AlAsGa2Sb2 in No. 156, +1.5% [0001] uniaxial strain by LDA → density of states within about 0.2 eV of the Fermi energy 0.035 states/eV per atom, strain energy Es 1.953 meV/atom, tension-positive uniaxial stress 1.623 GPa
EuIIn2O4 in No. 123 by LDA+U+SOC → theoretical band gap 0.00 eV
TiNiCuZn in F-43m by HISS → density of states within about 0.2 eV of the Fermi energy 0.600 states/eV per atom, Fermi velocity averaged over the Fermi surface 4.035 10⁵ m/s
BiNiTe in No. 156 by optB88-vdW → density of states within about 0.4 eV of the Fermi energy 0.460 states/eV per atom
TiMo2Pt in Ama2 by PBEsol → density of states within about 0.2 eV of the Fermi energy 1.004 states/eV per atom, Hill shear modulus 102.8 GPa, Hill Young's modulus EH 270.9 GPa, Poisson's ratio (Voigt–Reuss–Hill average) 0.317, longitudinal sound speed in the polycrystalline material 5.698 km s⁻¹, aggregate shear-wave velocity VS 2.947 km s⁻¹
Ga2SeTe2 in No. 44 by PBEsol (remark: without LO-TO splitting) → ω_max(Γ) 260 cm⁻¹
CuNb in No. 59 by SCAN+rVV10 → density of states within about 0.2 eV of the Fermi energy 0.528 states/eV per atom, Fermi velocity averaged over the Fermi surface 4.075 10⁵ m/s
In4B2As3Sb3 in P3m1 by r²SCAN → heat of formation 0.23 eV per atom
Ga2GeN4Zn in No. 6 by LC-ωPBE → theoretical band gap 7.69 eV; vs lab value: Ga2GeN4Zn (alloy, P63mc): band gap = 3.02 eV
LuOPZn in No. 166 by TASK → direction-averaged hole mass mh (harmonic mean) 0.374 m₀
LaNiPdZn in No. 160 by MS1 → volume 19.2 Å^3/atom
Y3SbTe2 in P-3m1 by PET-OMat-S (machine-learned potential) → volume 29.6 Å^3/atom
Re3Sn in No. 223 by PBEsol → density of states within about 0.2 eV of the Fermi energy 1.013 states/eV per atom
half-Heusler HfPdSn in F-43m, -1.2% biaxial strain in the (111) plane by revM11 → theoretical min. direct gap 5.843 eV
ordered Ge0.75Si0.25 in No. 51 by BLYP → heat of formation 0.03 eV per atom
Ag6AsPS8 in No. 6 by PET-MAD-S 1.6 (machine-learned potential) → bulk modulus 47 GPa
Ge2Sn in No. 141 by HSE06 (remark: doubtful: it includes the strain energy of another functional's geometry) → heat of formation 0.06 eV per atom
AlBiClS4Sb in No. 8 by HSE06+D3(BJ) → theoretical band gap 2.17 eV
SSiTe in No. 24 by r²SCAN → volume 28.7 Å^3/atom
CsRbHOCl in P1 by GAM (remark: doubtful) → direction-averaged hole mass mh (harmonic mean) 2.516 m₀
GaKTe2 in No. 122 by PBEsol → theoretical band gap 1.33 eV
CsF6Ta in No. 225 by PBEsol → Hill shear modulus 3.70 GPa, Hill Young's modulus EH 10.08 GPa, elastic tensor component C11 31.88 GPa, elastic tensor component C12 2.47 GPa, elastic tensor component C44 0.68 GPa
AgCNS in No. 58, +0.75% (001) biaxial strain by r²SCAN+D3(BJ)+SOC → volume 19.3 Å^3/atom; vs lab value: unstrained AgCNS (Pnnm): volume = 20.16 Å³/atom (diffraction)
Cs2Sr2PBi in P4mm, +3% biaxial strain in the (100) plane, other dimensions held by PBEsol (remark: doubtful) → direction-averaged optical dielectric constant 6.698, mean long-wavelength refractive index 2.588
CCo3In in No. 221 by PBEsol → volume 10.8 Å^3/atom
Ba2LaBiO6 in C2/m by r²SCAN → static εr 23.6
C4Ti4V3W in No. 160 by r²SCAN → density of states within about 0.4 eV of the Fermi energy 0.771 states/eV per atom
In3P2Sb in No. 156 by PBEsol → lowest zone-center optical phonon frequency (negative if imaginary) 34.05 cm⁻¹, orientation-averaged phonon thermal conductivity at room temperature 10.75 W/(m·K), basal-plane (⊥ c) lattice thermal conductivity at room temperature 11.84 W/(m·K), c-axis lattice thermal conductivity at room temperature 8.569 W/(m·K), κl,avg (300 K, no isotope scattering) 10.79 W/(m·K)
HfPbO4 in Pmmm, on the lattice of HfSnO4 by HSE06 → theoretical min. direct gap 2.509 eV
Cl5Cs2Ga in No. 107 by r²SCAN → volume 34.7 Å^3/atom
CoCu2IrS4 in No. 6 by N12 (remark: doubtful) → direction-averaged hole mass mh (harmonic mean) 1.062 m₀, energy relative to the composition-weighted average of CuIrS2 and CuCoS2 in their P21/m forms 12.08 meV/atom
CdF6GaIn in No. 149, +2.4% (0001) biaxial strain by r²SCAN (remark: without LO-TO splitting) → ω_max(Γ) 497 cm⁻¹